When RuSc3C4 (space group Immm) is calculated with PBEsol, the lattice constant a is 3.283 Å, the lattice parameter b is 4.465 Å, the lattice parameter c is 12.27 Å, the theoretical density is 5.246 g/cm3 and the ⟨dNN⟩ is 1.871 Å. In the lab, it shows a = 3.311, b = 4.489, c = 12.385 Å (293 K, X-ray diffraction, on the paper's own axes).
When Sc2Ge2Te5 (space group P-3m1) is calculated with rev-vdW-DF2, the lattice constant a is 4.169 Å, the lattice parameter c is 17.07 Å, the theoretical density is 5.645 g/cm3, the ⟨dNN⟩ is 2.916 Å, the smallest first-neighbour distance of tellurium is 2.843 Å and the largest Te–ligand distance in the first coordination shell is 3.064 Å.
When ZnHgS2 (space group P6_3mc) (+0.8% strain applied along the [11-20] axis) is calculated with r2SCAN, the lattice constant a is 3.965 Å, the lattice parameter c is 13.24 Å, the theoretical density is 6.045 g/cm3, the ⟨dNN⟩ is 2.389 Å, the smallest first-neighbour distance of zinc is 2.320 Å and the largest Zn–ligand distance in the first coordination shell is 2.403 Å.
We ran PBE on NiPtSi2 (space group Pmc2_1) (biaxial ε∥ = +2.4%, (010) plane) and found that its lattice constant a is 3.584 Å, its lattice parameter b is 11.44 Å, its lattice parameter c is 5.531 Å, its theoretical density is 9.083 g/cm3, its ⟨dNN⟩ is 2.363 Å and its smallest first-neighbour distance of nickel is 2.335 Å.
We ran PBE on LuBi2O4Cl (space group P4/mmm) and found that its lattice constant a is 3.855 Å, its lattice parameter c is 9.041 Å, its theoretical density is 8.557 g/cm3, its ⟨dNN⟩ is 2.400 Å, its smallest first-neighbour distance of lutetium is 2.346 Å and its largest Lu–ligand distance in the first coordination shell is 2.346 Å. In the lab, it shows a = 3.823, c = 8.856 Å (powder X-ray diffraction).
We ran r2SCAN on TaTiN2 (space group P3m1) (biaxial ε∥ = +2.4%, (0001) plane) and found that its lattice constant a is 3.262 Å, its lattice parameter c is 5.587 Å, its theoretical density is 8.286 g/cm3, its ⟨dNN⟩ is 1.982 Å, its smallest first-neighbour distance of tantalum is 2.015 Å and its largest Ta–ligand distance in the first coordination shell is 2.121 Å.
When Ba2BiNbO6 (space group P4/mmm) is calculated with PBE, the lattice constant a is 4.325 Å, the lattice parameter c is 8.646 Å, the theoretical density is 6.904 g/cm3 and the ⟨dNN⟩ is 2.267 Å.
When La4O3S3 (space group P2/m) is calculated with PBEsol, the lattice constant a is 6.711 Å, the lattice parameter b is 3.891 Å, the lattice parameter c is 8.162 Å, the theoretical density is 5.503 g/cm3, the ⟨dNN⟩ is 2.545 Å and the β (conventional cell) is 97.80 degrees.
When Mn4TmB4 (space group P4_2/n) is calculated with PBE, the lattice constant a is 6.986 Å and the lattice parameter c is 3.926 Å.
When Al4P3As (space group Amm2) (-1.2% uniaxial strain along [010]) is calculated with r2SCAN, the lattice constant a is 3.911 Å, the lattice parameter b is 7.724 Å, the lattice parameter c is 11.11 Å, the theoretical density is 2.728 g/cm3, the ⟨dNN⟩ is 2.374 Å and the smallest first-neighbour distance of phosphorus is 2.360 Å.
We ran r2SCAN on HfLaNO2 (space group I2_12_12_1) and found that its lattice constant a is 5.856 Å, its lattice parameter b is 5.864 Å, its lattice parameter c is 8.103 Å, its theoretical density is 8.675 g/cm3, its ⟨dNN⟩ is 2.175 Å and its smallest first-neighbour distance of nitrogen is 2.069 Å.
When Ni2PtCo2Fe5 (space group P4/mmm) is calculated with PBEsol, the lattice constant a is 2.931 Å, the lattice parameter c is 13.37 Å, the theoretical density is 10.26 g/cm3 and the ⟨dNN⟩ is 2.443 Å.
We ran PBEsol on ilmenite-type NiMnO3 and found that its lattice constant a is 4.839 Å, its lattice parameter c is 13.35 Å, its theoretical density is 5.949 g/cm3, its ⟨dNN⟩ is 1.876 Å, its smallest first-neighbour distance of manganese is 1.859 Å and its largest Mn–ligand distance in the first coordination shell is 1.936 Å. When NiMnO3 (R-3) is measured, a = 4.901 Å (ilmenite, 298 K).
We ran PBE on In6SbBi5 (space group Pmm2) (+1% biaxial strain in the (001) plane) and found that its lattice constant a is 5.027 Å, its lattice parameter b is 15.08 Å, its lattice parameter c is 4.921 Å, its theoretical density is 8.262 g/cm3, its ⟨dNN⟩ is 3.136 Å and its smallest first-neighbour distance of indium is 3.082 Å.
We ran PBEsol on MoVN2 (space group P-3m1) and found that its lattice constant a is 2.783 Å, its lattice parameter c is 5.449 Å, its theoretical density is 7.949 g/cm3 and its ⟨dNN⟩ is 2.084 Å.
We ran PBEsol on Ta2O5 (tantala) (space group Pbam) (biaxial ε∥ = -1%, (001) plane) and found that its lattice constant a is 5.646 Å, its lattice parameter b is 11.84 Å, its lattice parameter c is 3.560 Å, its theoretical density is 6.168 g/cm3, its ⟨dNN⟩ is 1.863 Å and its smallest first-neighbour distance of oxygen is 1.819 Å. Experimentally, unstrained Ta2O5 (rhombic) has a density of 8.2 g/cm³.
We ran PBEsol on MoWN2 (space group Pmm2) and found that its lattice constant a is 2.845 Å, its lattice parameter b is 2.855 Å, its lattice parameter c is 4.933 Å, its theoretical density is 12.75 g/cm3, its ⟨dNN⟩ is 2.161 Å and its smallest first-neighbour distance of tungsten is 2.146 Å.
We ran PBE on Zn3MgO4 (space group R3m) and found that its lattice constant a is 3.272 Å, its lattice parameter c is 31.95 Å, its theoretical density is 4.785 g/cm3, its ⟨dNN⟩ is 1.998 Å, its smallest first-neighbour distance of magnesium is 1.986 Å and its largest Mg–ligand distance in the first coordination shell is 1.992 Å.
We ran PBE on paraelectric lithium niobate (biaxial ε∥ = -1%, (0001) plane) and found that its lattice constant a is 5.170 Å, its lattice parameter c is 13.89 Å, its theoretical density is 4.583 g/cm3, its ⟨dNN⟩ is 1.961 Å, its smallest first-neighbour distance of lithium is 1.954 Å and its largest Li–ligand distance in the first coordination shell is 1.954 Å. Experimentally, unstrained LiNbO3 (R-3c) has a = 5.138, c = 13.499 Å (diffraction). Experimentally, unstrained LiNbO3 (R3c) has a density of 4.635 g/cm³ (single crystal, 298 K, stoichiometric composition).
When BiTl2SbTe4 (space group C2/m) (+0.75% strain applied along the [100] axis) is calculated with PBE, the lattice constant a is 16.16 Å, the lattice parameter b is 4.521 Å, the lattice parameter c is 7.841 Å, the theoretical density is 7.341 g/cm3, the ⟨dNN⟩ is 3.201 Å and the smallest first-neighbour distance of antimony is 3.110 Å.
When K10N3I (space group P-6m2) is calculated with PBEsol, the lattice constant a is 10.38 Å, the lattice parameter c is 5.434 Å, the theoretical density is 1.834 g/cm3, the ⟨dNN⟩ is 2.885 Å, the smallest first-neighbour distance of iodine is 3.969 Å and the largest I–ligand distance in the first coordination shell is 3.969 Å.
We ran PBEsol on PtRu2Pd3Si3 (space group Amm2) (biaxial ε∥ = +2%, (001) plane) and found that its lattice constant a is 3.761 Å, its lattice parameter b is 10.93 Å, its lattice parameter c is 6.170 Å, its theoretical density is 10.48 g/cm3, its ⟨dNN⟩ is 2.401 Å and its smallest first-neighbour distance of platinum is 2.364 Å.
We ran PBE on tetragonal BaTiO3 (space group P4mm) (+2.4% biaxial strain in the (110) plane) and found that its lattice constant a is 4.012 Å, its lattice parameter c is 4.304 Å, its theoretical density is 5.594 g/cm3, its ⟨dNN⟩ is 2.087 Å, its smallest first-neighbour distance of barium is 2.803 Å and its largest Ba–ligand distance in the first coordination shell is 3.075 Å. In experiments on unstrained BaTiO3 (P4mm), the density is 6.017 g/cm³. In experiments on unstrained BaTiO3 (tetragonal perovskite, P4mm), a = 3.999, c = 4.039 Å (powder XRD).
When Sn3PbNi2Eu (space group Pnma) is calculated with PBE+U, the lattice constant a is 18.82 Å, the lattice parameter b is 4.491 Å and the lattice parameter c is 7.326 Å.